Calculated properties

According to HSE06 hybrid DFT, In2Ga2BAs5 (Cm) ([100] axis strained uniaxially by -2%) has a volume of 22.4 Å³ per atom.
At the PET-OMAD-S+D3(BJ) (machine-learned potential) level, BTe3O3F15 (P6_3/m) (+1.5% isotropic strain within the (0001) plane) shows a volume of 15.7 Å³ per atom. In experiments on unstrained BTe3O3F15 (P63/m), the volume is 15.40 Å³/atom (diffraction).